Calculated properties

[r2SCAN] Al (Fm-3m): N(E) within ~0.4 eV of E_F = 0.374 states/eV per atom, ħω_p (directional average) = 12.34 eV, direction-averaged ρλ = 5.375 10⁻¹⁶ Ω m² [experiment: plasma energy = 14.9 eV, product of resistivity and mean free path = 7.6 10⁻¹⁶ Ω m² (single crystal, by Fuchs' model, residual resistivity against thickness)]
[PBE] Pt3Se4Te2 (P3m1), I substituting for Te (site 1 of 2), 1 in 8: N(E) within ~0.4 eV of E_F = 0.335 states/eV per atom
[PBEsol] PbBaGe2O6 (P4/mmm), substitutional Al on the Ge site, 25% Al-doped: N(E) within ~0.4 eV of E_F = 0.268 states/eV per atom
[r2SCAN] GaB2AsSb2 (P3m1), Zn substituting for B (next to 3 As and 1 Sb), 1 in 8: N(E) within ~0.4 eV of E_F = 0.082 states/eV per atom
[r2SCAN] Ti2ZrHfN2 (Cmmm): N(E) within ~0.4 eV of E_F = 0.461 states/eV per atom
[PBEsol] tetragonal WSi2 (I4/mmm), substitutional vanadium on the W site, 1 of 9 replaced: N(E) within ~0.4 eV of E_F = 0.177 states/eV per atom
[PBEsol] LiFeP (P4/nmm): N(E) within ~0.4 eV of E_F = 0.557 states/eV per atom
[PBE] C49 TiSi2 (Cmcm), Hf substituting for Ti, 10% Hf: N(E) within ~0.4 eV of E_F = 0.296 states/eV per atom
[PBE+D3(BJ)] Sn3SiGe4 (P-43m), substitutional Al on the Si site, 1 of 4 replaced (remark: doubtful): N(E) within ~0.4 eV of E_F = 0.123 states/eV per atom
[r2SCAN] Cu5Mg3 (C222): N(E) within ~0.4 eV of E_F = 0.288 states/eV per atom
[PBEsol] YPtZn (I4mm): N(E) within ~0.4 eV of E_F = 0.405 states/eV per atom
[rev-vdW-DF2] Nb3As (Pm-3n), substitutional Ge on the As site, 12.5% Ge-doped: N(E) within ~0.4 eV of E_F = 0.798 states/eV per atom
[PBEsol] NbWAl6 (P4/mmm), Zn substituting for Al (next to 8 Al and 4 W), 8.33% Zn: N(E) within ~0.4 eV of E_F = 0.329 states/eV per atom
[r²SCAN+D3(BJ)] Al6NbTi (C2/m): N(E) within ~0.4 eV of E_F = 0.299 states/eV per atom
[rSCAN] Al2La2I (P6_3/mmc), substitutional S on the I site, 12.5% S-doped: N(E) within ~0.4 eV of E_F = 0.418 states/eV per atom
[PBEsol] NiCoFe (I4mm), substitutional Pt on the Co site, 1 of 9 replaced: N(E) within ~0.4 eV of E_F = 1.091 states/eV per atom, spin polarisation in the vicinity of the Fermi level = -49.60 %, net magnetic moment of the simulation cell (spin only) = 42.2 μ_B, maximum local spin moment = 2.580 μ_B
[r2SCAN] Ga3BP3Sb (Pmm2), substitutional Si on the P site (site 3 of 3), 1 of 12 replaced: N(E) within ~0.4 eV of E_F = 0.078 states/eV per atom
[PBEsol] IrLaGe3 (I4mm), substitutional Si on the Ge site (4-fold site), 16.7% Si-doped: N(E) within ~0.4 eV of E_F = 0.309 states/eV per atom
[r2SCAN] rock-salt VC, substitutional Ti on the vanadium site, 25% Ti-doped: N(E) within ~0.4 eV of E_F = 0.480 states/eV per atom
[LAK] PbIn8La3 (Pmmm) (remark: doubtful): N(E) within ~0.4 eV of E_F = 0.380 states/eV per atom
[r2SCAN] Mo7WN8 (Cm): N(E) within ~0.4 eV of E_F = 0.358 states/eV per atom
[PBE] bct Sn (I4/mmm), substitutional Pb, 12.5% Pb-doped: N(E) within ~0.4 eV of E_F = 0.560 states/eV per atom
[PBEsol] WGeSi (Amm2): N(E) within ~0.4 eV of E_F = 0.204 states/eV per atom
[RPBE] GaAlNAs (P3m1): N(E) within ~0.4 eV of E_F = 0.084 states/eV per atom
[PBE] Pb2Ag5O6 (P-31m), substitutional As on the Pb site, 25% As-doped: N(E) within ~0.4 eV of E_F = 0.096 states/eV per atom
[AM05] rock-salt SnP, substitutional Sb on the Sn site, 1 of 16 replaced: N(E) within ~0.4 eV of E_F = 0.336 states/eV per atom
[PBEsol] Sn2Cu5Ag (Amm2): N(E) within ~0.4 eV of E_F = 0.262 states/eV per atom, shear modulus (VRH average) = 40.42 GPa, Hill-averaged Young's modulus = 109.2 GPa
[PBE] Cu5In3O4 (P2), neutral In vacancy (3-fold site), 24-atom supercell (remark: doubtful): N(E) within ~0.4 eV of E_F = 0.200 states/eV per atom
[PBE] Ti5Ge3 (P63/mcm), neutral Ge interstitial, 32-atom cell: N(E) within ~0.4 eV of E_F = 0.673 states/eV per atom
[PBEsol] Ti2GeSi3 (C222), Ga substituting for Si (site 1 of 3), 5.56% Ga: N(E) within ~0.4 eV of E_F = 0.397 states/eV per atom
[r2SCAN] Ti4Hf2C3N3 (P1), neutral C vacancy (site 3 of 3), 24-atom supercell: N(E) within ~0.4 eV of E_F = 0.326 states/eV per atom
[r2SCAN] TiWN2 (P-3m1): N(E) within ~0.4 eV of E_F = 0.269 states/eV per atom